{"compound": "BaY2O4", "space_group": "Fd-3m", "system": "neutral O vacancy, 28-atom cell", "method": "HSE06", "calculated widest DOS gap near the Fermi level EF [eV]": 3.259, "calculated HOMO-LUMO energy gap ΔEHL [eV]": 1.526}
{"compound": "Sb2Se2Te", "space_group": "No. 166", "method": "evGW0@PBEsol", "calculated widest DOS gap near the Fermi level EF [eV]": 0.684, "calculated HOMO-LUMO energy gap ΔEHL [eV]": 0.684}
{"compound": "α-lead(II) oxide", "system": "substitutional Ta impurity at the Pb site (TaPb), 1 in 16", "method": "LDA", "calculated widest DOS gap near the Fermi level EF [eV]": 1.090, "calculated HOMO-LUMO energy gap ΔEHL [eV]": 0.000, "measured": "PbO (P4/nmm): band gap = 1.94 eV (an indirect gap, at 300 K, by optical absorption, on a single crystal)"}
{"compound": "BaBi2Al2O7", "space_group": "R32", "system": "Sn substituting for Bi, 1 in 8", "method": "r2SCAN+D3(BJ)-ATM", "calculated widest DOS gap near the Fermi level EF [eV]": 2.034, "calculated HOMO-LUMO energy gap ΔEHL [eV]": 1.213}
{"compound": "MgAg2GeSe4", "space_group": "No. 82", "method": "HSE06", "calculated widest DOS gap near the Fermi level EF [eV]": 1.593, "calculated HOMO-LUMO energy gap ΔEHL [eV]": 1.593}
{"compound": "Se18S8I", "space_group": "No. 1", "system": "close pair", "method": "LC-ωPBE", "calculated widest DOS gap near the Fermi level EF [eV]": 6.358, "calculated HOMO-LUMO energy gap ΔEHL [eV]": 6.358}
{"compound": "rhombohedral Ba2BiTaO6", "system": "substitutional La impurity at the Ta site (LaTa), 1 in 4", "method": "PBEsol", "remark": "doubtful: the moment doesn't fit the electron count, so bands are partly filled on this k-mesh", "calculated widest DOS gap near the Fermi level EF [eV]": 1.794, "calculated HOMO-LUMO energy gap ΔEHL [eV]": 0.000, "measured": "Ba2BiTaO6 (R-3): band gap = 3.2 eV (film, 40 nm, optical absorption)"}
{"compound": "Gd3InO6", "space_group": "No. 36", "method": "HSE06", "calculated widest DOS gap near the Fermi level EF [eV]": 3.844, "calculated HOMO-LUMO energy gap ΔEHL [eV]": 3.844, "largest on-site spin moment [μB]": 6.937}
{"compound": "Mg2AgF5", "space_group": "No. 63", "system": "substitutional O impurity at the F site (OF) (site 3 of 3), 1 in 30", "method": "r²SCAN", "calculated widest DOS gap near the Fermi level EF [eV]": 2.148, "calculated HOMO-LUMO energy gap ΔEHL [eV]": 0.607}
{"compound": "Sc2Ni2BiSb", "space_group": "R3m", "method": "LDA", "calculated widest DOS gap near the Fermi level EF [eV]": 0.245, "calculated HOMO-LUMO energy gap ΔEHL [eV]": 0.245}
{"compound": "Sr2CaPbS4", "space_group": "P2/m", "system": "neutral S vacancy (next to 1 Ca, 2 Pb and 3 Sr), 32-atom cell", "method": "HSE06", "calculated widest DOS gap near the Fermi level EF [eV]": 1.608, "calculated HOMO-LUMO energy gap ΔEHL [eV]": 1.608}
{"compound": "chalcopyrite silver gallium telluride", "method": "HSE03", "calculated widest DOS gap near the Fermi level EF [eV]": 1.007, "calculated HOMO-LUMO energy gap ΔEHL [eV]": 1.007, "measured": "band gap = 1.32 eV (chalcopyrite, 298 K, direct)"}